Simulation summary

Zn5S3Te2 in C2, +1% uniaxial strain along [010] by PBEsol => hole conductivity effective mass (directional harmonic mean) 0.299 m0, elastic strain energy 0.360 meV atom⁻¹, uniaxial normal stress (compression negative) 0.522 GPa
Ga3InO6 in Cm by PBE+D3(BJ) => m_e* 0.18 m0
monoclinic ordered PtPdGe₀.₅Si₁.₅ in No. 6, -2.4% uniaxial strain parallel to [100] by CHGNet 0.3.0 (machine-learned potential) => elastic strain energy 1.280 meV atom⁻¹, uniaxial normal stress (compression negative) -1.400 GPa
CoSb2Te4, sheet, -0.75% biaxial strain in its plane by PBE => spin polarization near E_F 62.34 %, largest single-site spin moment (m_max) 0.899 Bohr magnetons, elastic strain energy 0.895 meV atom⁻¹, mean in-plane 2D stress (positive = tensile) -0.897 N/m
Ge3Hf3N8 in P-6 by PBE => bulk elastic modulus 139 GPa
trigonal Co-Pd compound Co₅Pd in No. 164, -1.6% uniaxial strain parallel to [11̄00] by EAM (force field) => elastic strain energy 1.404 meV atom⁻¹, uniaxial normal stress (compression negative) -2.342 GPa
hexagonal ordered Pt₂Si₀.₂₅Ge₀.₇₅ in No. 187 by PBE => mean atomic volume 15.9 A^3/atom
tetragonal HfSi₅N₈ in No. 82 by GFN1-xTB (tight binding) (remark: without LO-TO splitting) => top zone-centre optical mode 855 cm⁻¹
tetragonal zirconium titanium nitride ZrTi₂N₃ in No. 139, biaxially strained by +2% in the (001) plane by PBEsol => average DOS within approximately ±0.2 eV of the Fermi level 0.398 states/eV per atom, elastic strain energy 15.93 meV atom⁻¹, average in-plane stress (tensile positive) 11.88 GPa
rhombohedral ordered Cd₀.₅Zn₀.₅O in No. 160 by r2SCAN => crystal density 6.271 g/cm^3, nearest-neighbor distance averaged over all atoms 2.015 Å, a-axis lattice constant 3.363 Å, unit-cell parameter c 17.01 Å, average distance from the Cd site to its 4 nearest neighbors 2.168 Å
trigonal Rh-Cu-Al compound RhCuAl in No. 156 by PBE => formation energy per atom -0.28 eV/atom
MoSeTe, free-standing 2D crystal, biaxially strained in plane by -1.2% by MACE-MPA-0 (machine-learned potential) => elastic strain energy 3.275 meV atom⁻¹, mean in-plane 2D stress (positive = tensile) -1.283 N/m
cubic ScBi (scandium monobismuthide) in No. 225 by PET-OMat-S (machine-learned potential) => G_Hill 26.03 GPa, Hill-averaged Young's modulus 67.75 GPa, elastic stiffness constant C11 124.0 GPa, elastic stiffness constant C12 23.22 GPa, elastic stiffness constant C44 16.18 GPa
WMoO6, sheet, +1.5% uniaxial strain along a shortest lattice vector by revTPSS => calculated bandgap energy 1.19 eV
cubic perovskite barium zirconium oxide, Pm-3m starting model by MACE-MPA-0 (machine-learned potential) => formation energy per atom -3.38 eV/atom [expt.: formation enthalpy = -423.2 kcal/mol (298 K)]
rhombohedral ZnSnO₃ (zinc tin trioxide) in No. 160, biaxially strained by +1.2% in the (0001) plane by rev-vdW-DF2 => mean atomic volume 12.2 A^3/atom
monoclinic hafnium tungsten nitride Hf₂W₅N₇ in No. 12 by r2SCAN+SOC => average DOS within approximately ±0.4 eV of the Fermi level 0.349 states/eV per atom
cubic Sb₂Hf₂O₇ in No. 227 by PBEsol (remark: without LO-TO splitting) => top zone-centre optical mode 765 cm⁻¹
2H-copper indium oxide, biaxially strained by -3% in the (0001) plane by PET-OMAD-S (machine-learned potential) => mean atomic volume 13.1 A^3/atom [expt.: unstrained CuInO2 (R-3m): volume = 13.60 Å³/atom (diffraction)]
monoclinic VScO₂F₂ in No. 15 by PBE+U => net magnetization 0.33 Bohr magnetons per atom
trigonal ordered W₀.₅Mo₀.₅S₁.₅Se₀.₅ in No. 156, biaxially strained by -1% in the (0001) plane by PBE0@PBE => calculated minimum direct band gap 2.880 eV
tetragonal ordered MnCd₀.₅Zn₀.₅O₂ in No. 123 by PBE (remark: not the ground state) => calculated bandgap energy 0.00 eV
tetragonal Ti₂KCP in No. 99 by PBEsol => mean atomic volume 21.5 A^3/atom
PtSn4-type Sn₄Ir by r2SCAN+SOC => average DOS within approximately ±0.2 eV of the Fermi level 0.376 states/eV per atom
rhombohedral yttrium scandium indium nitride YSc₂InN₄ in No. 160 by PBE => elastic stiffness constant C13 85.96 GPa, elastic stiffness constant C33 348.2 GPa, elastic stiffness constant C44 90.69 GPa, ν_H 0.246, speed of sound (longitudinal, polycrystalline) 7.477 km s⁻¹, S-wave velocity of the polycrystalline material 4.337 km s⁻¹
Na2Sn2O5 in P4/mmm by r2SCAN (remark: doubtful) => average DOS within approximately ±0.2 eV of the Fermi level 0.023 states/eV per atom
BaMg2PAs in P4mm by PET-OMat-S+D3(BJ) (machine-learned potential) => mean atomic volume 28.4 A^3/atom
monoclinic tin cadmium oxide SnCdO₂ in No. 8, biaxially strained by -1% in the (010) plane by rev-vdW-DF2 => a-axis lattice constant 4.702 Å, unit-cell parameter b 4.670 Å, unit-cell parameter c 11.25 Å, crystal density 7.085 g/cm^3, nearest-neighbor distance averaged over all atoms 2.251 Å, shortest center-to-vertex distance in the Sn coordination polyhedron 2.165 Å
tetragonal LuSi₂TaO₈ in No. 82, +2.4% biaxial strain in (001), no Poisson relaxation by PBE => nearest-neighbor distance averaged over all atoms 1.770 Å, shortest center-to-vertex distance in the O coordination polyhedron 1.684 Å, maximum first-shell bond length around oxygen 1.693 Å
orthorhombic rubidium vanadium tungsten oxide Rb₂VW₅O₁₈ in No. 65 by PBE+U => largest single-site spin moment (m_max) 0.960 Bohr magnetons
tetragonal indium aluminum phosphide In₂Al₅P₇ in No. 119 by GFN1-xTB (tight binding) => elastic stiffness constant C44 39.82 GPa
orthorhombic tantalum chromium nitride TaCrN₂ in No. 44 by r2SCAN => crystal density 11.35 g/cm^3, nearest-neighbor distance averaged over all atoms 2.116 Å, a-axis lattice constant 2.881 Å, unit-cell parameter b 5.464 Å, unit-cell parameter c 4.850 Å, average distance from the Cr site to its 6 nearest neighbors 2.135 Å